Computed values

Fe₂₄PoS₄₇ [Pm, #6]
functional: r2SCAN
atomic volume: 13.7 Å³/atom

Hf3Ta2W2B6C4 [P-6m2]
functional: r2SCAN
atomic volume: 10.3 Å³/atom

AcNi₅ [P6/mmm, #191]
functional: r2SCAN
atomic volume: 14.6 Å³/atom

AsNiZr [Pnma, #62]
functional: r2SCAN
atomic volume: 15.3 Å³/atom

O₄₃W₁₄ [P1̄, #2]
functional: r2SCAN
atomic volume: 13.9 Å³/atom

CeV2O7 [Pa-3]
functional: r²SCAN+U
atomic volume: 19.9 Å³/atom

MnNi₇O₈ [Fm3̄m, #225]
functional: r²SCANh
atomic volume: 9.2 Å³/atom

FeCoPt7 [P312]
functional: r2SCAN
atomic volume: 14.7 Å³/atom

dilithium oxide [Pnma, #62]
functional: r2SCAN
atomic volume: 7.6 Å³/atom
observed: Li2O (Fm-3m): volume = 8.26 Å³/atom (diffraction)

RbLiSc2O4 [P63/mmc]
functional: r²SCAN+rVV10
atomic volume: 12.2 Å³/atom

PtAu2 [P-3m1]
functional: r²SCAN+D4
atomic volume: 16.5 Å³/atom

ordered Mg₀.₂Zn₀.₈Se [Imm2, #44]
functional: r2SCAN
atomic volume: 22.5 Å³/atom

AlPSeZn [R3m, #160]
functional: r²SCAN+rVV10
atomic volume: 21.3 Å³/atom

trisilicon tetranitride [R3̄, #148]
functional: r2SCAN
atomic volume: 10.3 Å³/atom
observed: Si3N4 (P63/m): volume = 10.40 Å³/atom (295 K, diffraction)

C₂NpZr [R3̄m, #166]
functional: r2SCAN
atomic volume: 14.4 Å³/atom

BiSr₂ [I4/mmm, #139]
functional: r2SCAN
atomic volume: 39.5 Å³/atom
observed: volume = 36.98 Å³/atom (diffraction)